Calculated properties

trigonal Ga9NAs8 (space group P31m) by PBEsol → theoretical band gap 0.0 eV
rhombohedral In3Al2P3As2 (space group R3m) by PBE0 → volume 25 Å³/atom
cubic KTaO3 by HSE06 → theoretical smallest direct gap 4.163 eV; vs experiment: smallest direct gap = 4.35 eV (single crystal, spectroscopic ellipsometry)
monoclinic HfSnSi2CGe3 (space group Cm) by LDA → density of states within about 0.2 eV of the Fermi level 0.171 states/eV per atom
orthorhombic Al4As3Sb (space group Pmm2) by r²SCAN (remark: doubtful) → hole mass (harmonic mean over directions) 0.361 m_e
monoclinic MgCd2SeSTe (space group Cm), +3% (001) biaxial strain by HSE06 → volume 30 Å³/atom
monoclinic SrInClBr2 (space group P21/m), +2.4% (001) biaxial strain by WC → theoretical band gap 3.0 eV
orthorhombic TaNb5As2P4 (space group Imm2) by PET-OMAD-S (machine-learned potential) → bulk modulus 174 GPa
GeSi2 (space group P-3m1) by HSE06 → theoretical band gap 1.1 eV
orthorhombic GeS (space group Cmc21) by r2SCAN+rVV10 → theoretical smallest direct gap 1.168 eV; vs experiment: GeS (Pnma): smallest direct gap = 1.59 eV (single crystal, 295 K, photoreflectance)
MgMoN2 (space group P63/mmc), +2.25% shear strain between [0001] and [11-20] by PBEsol → static permittivity 15
Hf3SiC (space group Cmcm) by MACE-MPA-0 (machine-learned potential) → volume 16 Å³/atom